Simulation summary

| Compound | Space group | Case | Theory | Result | observed |
|---|---|---|---|---|---|
| Sn$_2$Pt$_2$S$_7$Se | Cm | -1% uniaxial strain along [010] | DFT-PBE | unit-cell parameter a 12.69 angstrom; lattice parameter b 7.215 angstrom; cell length c 7.446 angstrom; mass density 5.541 g/cm^3; mean distance to the closest neighbouring atom 2.444 angstrom; minimum first-shell coordination distance d$_{min}$ of Sn 2.578 angstrom | - |
| MgCdZn$_3$O$_5$ | R3m | -1.5% biaxial strain in the (10-10) plane | DFT-PBE | unit-cell parameter a 3.354 angstrom; cell length c 40.72 angstrom; mass density 5.270 g/cm^3; mean distance to the closest neighbouring atom 1.998 angstrom; minimum first-shell coordination distance d$_{min}$ of Cd 2.163 angstrom; largest Cd–ligand distance in the first coordination shell 2.218 angstrom | - |
| Ga$_3$Al$_2$N$_5$ | I-4m2 | - | DFT-PBE | unit-cell parameter a 3.178 angstrom; cell length c 22.40 angstrom; mass density 4.892 g/cm^3; mean distance to the closest neighbouring atom 1.937 angstrom; minimum first-shell coordination distance d$_{min}$ of N 1.910 angstrom; largest N–ligand distance in the first coordination shell 1.969 angstrom | - |
| Cu$_2$H$_2$OS | Pm | - | DFT-PBE | unit-cell parameter a 4.294 angstrom; lattice parameter b 3.761 angstrom; mass density 4.131 g/cm^3; mean distance to the closest neighbouring atom 1.487 angstrom; β angle of the conventional unit cell 90.05 deg; minimum first-shell coordination distance d$_{min}$ of Cu 2.004 angstrom | - |
| VPt3Se8 | P-3m1 | +1% uniaxial strain along [1-100] | PBE+D3(BJ) | unit-cell parameter a 7.468 angstrom; cell length c 5.008 angstrom; mass density 8.763 g/cm^3; mean distance to the closest neighbouring atom 2.519 angstrom; minimum first-shell coordination distance d$_{min}$ of Pt 2.506 angstrom; largest Pt–ligand distance in the first coordination shell 2.538 angstrom | - |
| Sr2Bi | I4/mmm | - | DFT-PBEsol | unit-cell parameter a 5.039 angstrom; cell length c 17.90 angstrom; mass density 5.614 g/cm^3; mean distance to the closest neighbouring atom 3.402 angstrom | a = 5.01, c = 17.68 Å (La2Sb type, X-ray diffraction), density 5.75 g/cm³ (La2Sb type, X-ray diffraction) |
| Mg$_4$ZnCdO$_6$ | Pm | - | DFT-r2SCAN | unit-cell parameter a 5.289 angstrom; lattice parameter b 3.042 angstrom; cell length c 7.486 angstrom; mass density 5.114 g/cm^3; mean distance to the closest neighbouring atom 2.113 angstrom; β angle of the conventional unit cell 90.20 deg | - |
| LiTi$_3$S$_6$ | P-3m1 | +3% biaxial strain in the (0001) plane | PBE+D3(BJ) | unit-cell parameter a 3.467 angstrom; cell length c 16.95 angstrom; mass density 3.227 g/cm^3; mean distance to the closest neighbouring atom 2.448 angstrom; minimum first-shell coordination distance d$_{min}$ of Li 2.531 angstrom; largest Li–ligand distance in the first coordination shell 2.531 angstrom | - |
| AgGaSeS | I2$_1$2$_1$2$_1$ | - | DFT-r2SCAN | unit-cell parameter a 5.758 angstrom; lattice parameter b 5.980 angstrom; cell length c 10.71 angstrom; mass density 5.197 g/cm^3; mean distance to the closest neighbouring atom 2.389 angstrom | - |
| Sn$_2$SiGeO$_8$ | Pmmm | +1% biaxial strain in the (001) plane | DFT-PBEsol | unit-cell parameter a 3.039 angstrom; lattice parameter b 6.479 angstrom; cell length c 6.512 angstrom; mass density 6.037 g/cm^3; mean distance to the closest neighbouring atom 1.918 angstrom; minimum first-shell coordination distance d$_{min}$ of Si 1.825 angstrom | - |
| Ba3HfTi2O9 | Pmm2 | - | DFT-PBE | unit-cell parameter a 4.086 angstrom; lattice parameter b 12.13 angstrom; cell length c 4.183 angstrom; mass density 6.650 g/cm^3; mean distance to the closest neighbouring atom 2.129 angstrom; minimum first-shell coordination distance d$_{min}$ of Ba 2.805 angstrom | - |
| TaWSe$_4$ | P-3m1 | -0.8% uniaxial strain along [1-100] | PBE+D3(BJ) | unit-cell parameter a 3.335 angstrom; cell length c 25.44 angstrom; mass density 9.180 g/cm^3; mean distance to the closest neighbouring atom 2.559 angstrom; minimum first-shell coordination distance d$_{min}$ of W 2.543 angstrom; largest W–ligand distance in the first coordination shell 2.550 angstrom | unstrained W0.50Ta0.50Se2 (alloy, CdCl2 type, R-3m): density 8.999 g/cm³ (powder, X-ray density) |
| CdZnTe$_2$ | P3m1 | - | DFT-PBEsol | unit-cell parameter a 4.421 angstrom; cell length c 7.325 angstrom; mass density 5.798 g/cm^3; mean distance to the closest neighbouring atom 2.679 angstrom | - |
| MgCdZn$_2$O$_4$ | Pm | +2% uniaxial strain along [001] | DFT (LDA) | unit-cell parameter a 5.248 angstrom; lattice parameter b 3.247 angstrom; cell length c 11.72 angstrom; mass density 5.512 g/cm^3; mean distance to the closest neighbouring atom 1.973 angstrom; minimum first-shell coordination distance d$_{min}$ of Cd 2.140 angstrom | - |
| PbZrO$_3$ | Amm2 | - | DFT-PBEsol | unit-cell parameter a 4.115 angstrom; lattice parameter b 5.862 angstrom; cell length c 5.995 angstrom; mass density 7.955 g/cm^3; mean distance to the closest neighbouring atom 2.094 angstrom | a = 4.134, b = 5.89, c = 5.897 Å (diffraction, on the paper's own axes); PbZrO3 (Pbam): density 8.3 g/cm³ |
| Sr$_4$MoFe$_3$O$_{12}$ | P4/mmm | - | DFT-PBEsol | unit-cell parameter a 5.473 angstrom; cell length c 7.681 angstrom; mass density 5.816 g/cm^3; mean distance to the closest neighbouring atom 2.062 angstrom | - |
| HfTiVN$_3$ | I4mm | -0.5% biaxial strain in the (001) plane | DFT-PBEsol | unit-cell parameter a 3.017 angstrom; cell length c 12.95 angstrom; mass density 9.001 g/cm^3; mean distance to the closest neighbouring atom 2.055 angstrom; minimum first-shell coordination distance d$_{min}$ of Ti 1.997 angstrom; largest Ti–ligand distance in the first coordination shell 2.297 angstrom | - |
| Na$_2$MnSiO$_4$ | Pmn2$_1$ | - | PBE+U | unit-cell parameter a 6.442 angstrom; lattice parameter b 6.161 angstrom; cell length c 5.449 angstrom | - |
| HfSn$_3$O$_6$ | P4/mmm | at 2 GPa | DFT-PBEsol | unit-cell parameter a 4.080 angstrom; cell length c 8.082 angstrom; mass density 7.782 g/cm^3; mean distance to the closest neighbouring atom 2.189 angstrom; minimum first-shell coordination distance d$_{min}$ of Hf 2.040 angstrom; largest Hf–ligand distance in the first coordination shell 2.045 angstrom | - |
| Ba$_2$ZrTiO$_6$ | P4/mmm | +2% uniaxial strain along [110] | DFT (LDA) | unit-cell parameter a 4.093 angstrom; cell length c 8.029 angstrom; mass density 6.294 g/cm^3; mean distance to the closest neighbouring atom 2.158 angstrom; minimum first-shell coordination distance d$_{min}$ of Zr 2.047 angstrom; largest Zr–ligand distance in the first coordination shell 2.102 angstrom | - |
| BiTeI | - | two-dimensional structure | DFT-PBE | unit-cell parameter a 4.424 angstrom; mean distance to the closest neighbouring atom 3.143 angstrom; thickness d from the bottommost to the topmost atom 3.774 angstrom; minimum first-shell coordination distance d$_{min}$ of I 3.286 angstrom; largest I–ligand distance in the first coordination shell 3.286 angstrom | - |
| YInN$_2$ | C2/m | +1% uniaxial strain along [100] | DFT-PBEsol | unit-cell parameter a 17.62 angstrom; lattice parameter b 3.375 angstrom; cell length c 5.790 angstrom; mass density 7.089 g/cm^3; mean distance to the closest neighbouring atom 2.349 angstrom; minimum first-shell coordination distance d$_{min}$ of Y 2.332 angstrom | - |
| BaPbSn$_2$O$_6$ | Amm2 | +1% biaxial strain in the (001) plane | DFT-PBEsol | unit-cell parameter a 8.281 angstrom; lattice parameter b 5.856 angstrom; cell length c 5.796 angstrom; mass density 8.010 g/cm^3; mean distance to the closest neighbouring atom 2.166 angstrom; minimum first-shell coordination distance d$_{min}$ of O 2.043 angstrom | - |
| Y$_2$O$_2$Te | I4/mmm | -1% biaxial strain in the (001) plane | DFT-PBEsol | unit-cell parameter a 3.851 angstrom; cell length c 12.38 angstrom; mass density 6.104 g/cm^3; mean distance to the closest neighbouring atom 2.448 angstrom; minimum first-shell coordination distance d$_{min}$ of O 2.215 angstrom; largest O–ligand distance in the first coordination shell 2.215 angstrom | - |